Formula  Theory  G (polycrystalline average) [GPa]  Young's modulus (isotropic average) [GPa]  Poisson coefficient ν in the isotropic approximation  Elastic stiffness coefficient c11 [GPa]  Elastic stiffness coefficient c12 [GPa]  Elastic stiffness coefficient c13 [GPa]  experiment
zinc-blende beryllium telluride  r2SCAN0  44.9  108  0.207  106  39.5  39.5  BeTe (F-43m): C11 89 GPa (film, Raman frequencies of folded acoustic phonons)